According to DFT (LDA), rhombohedral Au5Sn (space group R32) has a mean atomic volume of 17 Å³ per atom. In experiments on it, the volume is 17.88 Å³/atom (diffraction).

According to DFT-r2SCAN, Ag11CuSn4 (space group Fmm2) (+3% biaxial strain in the (010) plane) has a mean atomic volume of 19 Å³ per atom.

At the PET-OMat-S+D3(BJ) (machine-learned potential) level, monoclinic In3Sb3SeTe8 (space group Cm) (+0.8% biaxial strain in the (001) plane) shows a mean atomic volume of 30 Å³ per atom.

At the DFT-PBE level, Si2CO6 (space group C222) shows a mean atomic volume of 12 Å³ per atom.

At the r2SCAN+D3(BJ) level, hexagonal PBr3 (phosphorus tribromide) (space group P63) (-1% biaxial strain in the (0001) plane) shows a mean atomic volume of 33 Å³ per atom.

At the DFT (LDA) level, trigonal SrCd2P2 (space group P-3m1) shows a mean atomic volume of 22 Å³ per atom.

At the PBE+D3(BJ) level, tetragonal GeS2 (germanium disulfide) (space group P42/nmc) (-1.5% biaxial strain in the (001) plane) shows a mean atomic volume of 22 Å³ per atom. Experiment gives unstrained GeS2 (I-42d) a volume of 22.88 Å³/atom (diffraction).

According to PET-MAD-S 1.6 (machine-learned potential), tetragonal Cd3S2Se (space group I4/mmm) has a mean atomic volume of 21 Å³ per atom.

According to DFT-PBEsol, monoclinic Nb2TaRe (space group P2/m) has a mean atomic volume of 17 Å³ per atom.

At the PET-OMAD-S (machine-learned potential) level, cubic K2AgGaCl6 (space group Fm-3m) (-0.5% biaxial strain in the (111) plane) shows a mean atomic volume of 25 Å³ per atom.

At the DFT-PBE level, Cu6SeTe5 (space group P3m1) (at 1.5 GPa) shows a mean atomic volume of 23 Å³ per atom.

According to PET-OMAD-S (machine-learned potential), monoclinic Sb4Bi3Br3 (space group C2/m) (remark: doubtful: it relaxed to a cell whose proportions differ from the given one's by over 8%) has a mean atomic volume of 32 Å³ per atom.

According to PET-MAD-S 1.6 (machine-learned potential), Cd4SSe3 (space group Pmmm) has a mean atomic volume of 22 Å³ per atom.

According to PBE+D3(BJ), monoclinic InAl3O6 (space group Cm) has a mean atomic volume of 11 Å³ per atom.

According to LAK, HfN (space group F-43m) (+2.4% biaxial strain in the (001) plane) has a mean atomic volume of 15 Å³ per atom. Experimentally, unstrained HfN (Fm-3m) has a volume of 11.53 Å³/atom (diffraction).

At the MACE-MPA-0 (machine-learned potential) level, HfTa2N3 (space group P-3m1) shows a mean atomic volume of 11 Å³ per atom.